{"compound": "orthorhombic VCu2RbS4", "space_group": "Ama2, orthorhombic", "method": "HSEsol", "volume [Å³ per atom]": 22.4, "experiment": "volume = 22.71 Å³/atom (293 K, diffraction)"}